formula & symmetry & system & functional & remark & result & experiment \\
\hline
MgGeAs$_2$ & I$\bar{4}$2d, no. 122 & - & HSE06 hybrid DFT & - & calculated widest gap near the Fermi level 1.501 eV; calculated gap between filled and empty levels 1.501 eV & - \\
AlIn$_3$As$_4$ & Amm2, no. 38 & Ga substitutional on In (site 1 of 2), on 1 of 12 sublattice sites & HSEsol & - & calculated widest gap near the Fermi level 0.800 eV; calculated gap between filled and empty levels 0.800 eV & - \\
Li2Cd2PSb & R3m & neutral Li-on-Cd antisite (next to 6 Li, 3 P and 1 Sb), 24-atom cell & MS1 & - & calculated widest gap near the Fermi level 0.319 eV; calculated gap between filled and empty levels 0.000 eV & - \\
Al$_4$PAsSb$_2$ & I$\bar{4}$, no. 82 & - & SOGGA11-X & - & calculated widest gap near the Fermi level 3.413 eV; calculated gap between filled and empty levels 3.413 eV & - \\
ZrS$_2$ & C2/m, no. 12 & Se substitutional on S (site 2 of 3), 8.33% Se doping & SCAN0 & - & calculated widest gap near the Fermi level 2.575 eV; calculated gap between filled and empty levels 2.575 eV & undoped ZrS2 (P-3m1): band gap 1.78 eV (single crystal, optical absorption) \\
Sc$_4$Y$_3$N$_7$ & Immm, no. 71 & - & DD-r²SCANH & - & calculated widest gap near the Fermi level 0.986 eV; calculated gap between filled and empty levels 0.986 eV & - \\
AgSr$_2$LiO$_4$ & P4/mmm, no. 123 & neutral Li vacancy, calculated in a cell of 32 atoms & HSE06 hybrid DFT & - & calculated widest gap near the Fermi level 1.939 eV; calculated gap between filled and empty levels 0.114 eV; net spin moment of the cell 1 μB; largest spin moment on one atom 0.150 μB & - \\
AgLuFr$_2$Br$_6$ & I4/mmm, no. 139 & Cl substitutional on Br, on 1 of 18 sublattice sites & DD-r²SCANH & - & calculated widest gap near the Fermi level 5.777 eV; calculated gap between filled and empty levels 5.777 eV & - \\
FeLa$_2$LiO$_6$ & R$\bar{3}$, no. 148 & Ti substitutional on Fe, on 1 of 4 sublattice sites & HSE06 hybrid DFT & not the ground state & calculated widest gap near the Fermi level 2.088 eV; calculated gap between filled and empty levels 0.323 eV; largest spin moment on one atom 2.726 μB & - \\
Cd$_4$MgS$_5$ & Cm, no. 8 & - & HSE06 hybrid DFT & - & calculated widest gap near the Fermi level 2.383 eV; calculated gap between filled and empty levels 2.383 eV & - \\
Zn5Se3Te2 & R3m & neutral Se-on-Te antisite (site 1 of 2), 40-atom cell & HSE06 hybrid DFT & - & calculated widest gap near the Fermi level 1.494 eV; calculated gap between filled and empty levels 1.494 eV & - \\
KH$_2$PO$_4$ & Fdd2, no. 43 & Ge substitutional on P, on 1 of 4 sublattice sites & HSE06 hybrid DFT & - & calculated widest gap near the Fermi level 4.301 eV; calculated gap between filled and empty levels 2.158 eV; net spin moment of the cell 1 μB; largest spin moment on one atom 0.405 μB & undoped KH2PO4 (I-42d): band gap 6.95 eV (298 K) \\
Ge2HfTiO6 & R3m & - & DFT (PBEsol) & - & calculated widest gap near the Fermi level 2.398 eV; calculated gap between filled and empty levels 2.398 eV & - \\
Bi6As2SbS11 & P1 & far pair & r2SCAN meta-GGA & doubtful: the cells may differ in a second way, such as a distortion that only some of them made, so their differences needn't come from the stated change & calculated widest gap near the Fermi level 0.845 eV; calculated gap between filled and empty levels 0.845 eV & - \\
stannite Cu2CdSnSe4 & I-42m & Sc substituting for Sn, 1 in 4 & HSE06 hybrid DFT & doubtful & calculated widest gap near the Fermi level 0.885 eV & undoped Cu2CdSnSe4 (I-42m): band gap 0.9 eV \\
CaCsHF$_2$ & P4/mmm, no. 123 & Sr substitutional on Cs, on 1 of 8 sublattice sites & HSE06 hybrid DFT & doubtful: the moment doesn't fit the electron count, so bands are partly filled on this k-mesh & calculated widest gap near the Fermi level 4.761 eV; calculated gap between filled and empty levels 0.000 eV; net spin moment of the cell 0.750 μB; largest spin moment on one atom 0.040 μB & - \\
LiTl2SbCl6 & C2/m & Sn substituting for Sb, 1 in 4 & r2SCAN meta-GGA & - & calculated widest gap near the Fermi level 1.910 eV; calculated gap between filled and empty levels 0.368 eV & - \\
AlScO$_3$ perovskite & - & Lu substitutional on Sc, on 1 of 8 sublattice sites & DD-r²SCANH & - & calculated widest gap near the Fermi level 7.620 eV; calculated gap between filled and empty levels 7.620 eV & - \\
ZnHg$_2$Mg$_2$S$_5$ & Cm, no. 8 & neutral S vacancy (next to 1 Hg, 1 Mg and 2 Zn), calculated in a cell of 30 atoms & BLYP & - & calculated widest gap near the Fermi level 1.518 eV; calculated gap between filled and empty levels 1.518 eV & - \\
K2NiF4-type NiRb$_2$F$_4$ & - & - & HSE06 hybrid DFT & - & calculated widest gap near the Fermi level 6.257 eV; calculated gap between filled and empty levels 6.257 eV; largest spin moment on one atom 1.784 μB & - \\
PtRbO$_6$I & P312, no. 149 & neutral Pt interstitial, calculated in a cell of 27 atoms & Hartree-Fock & - & calculated widest gap near the Fermi level 7.302 eV; calculated gap between filled and empty levels 7.302 eV & - \\
In$_2$CdO$_4$ & I4$_1$/amd, no. 141 & Ta substitutional on In, on 1 of 8 sublattice sites & AM05 & - & calculated widest gap near the Fermi level 0.934 eV; calculated gap between filled and empty levels 0.000 eV & - \\
InZn$_3$AgS$_5$ & P1, no. 1 & Sb substitutional on S (site 2 of 10), on 1 of 20 sublattice sites & r2SCAN meta-GGA & - & calculated widest gap near the Fermi level 0.600 eV; calculated gap between filled and empty levels 0.600 eV & - \\
NbOBr3 & P-421m & neutral Br vacancy (1-fold site), 40-atom cell & DSH & doubtful & calculated widest gap near the Fermi level 2.062 eV & - \\